DFT results

## EuMnO3 [Pnma], (100) surface
r²SCAN results
surface energy: 1.2 J m-2

## Ra2Cu2VF12 [P-1]
the RPA on the spins' coupling (on r2SCAN+U's orbitals) results
remark: too small to rank the orders
RPA energy gain of ferromagnetic over antiparallel alignment: -3 meV per magnetic atom

## Th5Si6 [No. 65]
r²SCAN results
K0: 104 GPa

## beta-CsCoO2
r²SCAN results
average volume per atom: 19 Å^3/atom

## Mn5Ga2Si [No. 139], (1 1 4) surface
r²SCAN results
workfunction: 4.5 eV

## HgAsP [R3m]
r2SCAN+rVV10 results
crystallographic density Dx: 6.85 g cm⁻³
energy relative to competing phases: 63 meV per atom
atomisation energy per atom: 2.39 eV atom⁻¹

## Dy3GaS6 [No. 36]
r2SCAN+rVV10 results
remark: 4f moments left out
magnetization M: 0.0 μ_B/atom

## HfSiO4 [No. 141]
r2SCAN0 results
calculated minimum direct band gap: 8.88 eV
crystallographic density Dx: 7.04 g cm⁻³
energy relative to competing phases: -44 meV per atom
lab value: density 6.97 g/cm³ (zircon type (hafnon), synthetic)

## K6MnTe4 [No. 186]
r²SCAN results
crystallographic density Dx: 3.03 g cm⁻³
energy relative to competing phases: -10 meV per atom
atomisation energy per atom: 2.76 eV atom⁻¹

## Mg3Ni3MnO8 [No. 166]
r2SCAN+U results
K0: 167 GPa

## AgCuZnGeTe4 [No. 82]
HSE06 results
calculated VBM–CBM gap: 0.9 eV

## FeCoB2 [No. 31], (1 2 0) surface
r²SCAN results
workfunction: 5.1 eV

## CaN2 [I4/mmm]
r²SCAN results
average volume per atom: 13 Å^3/atom

## Heusler Co2MnGa, u: 3.0, double counting: fixed, bands: r2scan, kelvin: 600
r2SCAN+DMFT at 600 K with U = 3 eV and a fixed double counting, paramagnetic results
Eg (DMFT, paramagnetic): 0.0 eV
lab value: Co2MnGa (Fm-3m): band gap 0 eV (a metal, no gap)

## Sc4IrGa12 [No. 229]
r²SCAN results
crystallographic density Dx: 6.97 g cm⁻³
energy relative to competing phases: 14 meV per atom
atomisation energy per atom: 3.93 eV atom⁻¹
DOS at the Fermi level: 0.27 per eV per atom

## AgSbTe [No. 62], (1 0 0) surface
r2SCAN+rVV10 results
workfunction: 4.5 eV